tetragonal bismuth phosphate (space group I4$_1$/a); DFT (LDA); calculated electronic band gap: 3.8 eV [experiment: BiPO4 (P21/c): optical gap 3.8 eV (from a Tauc plot for an indirect gap, at an unstated temperature, by diffuse reflectance, on a powder)]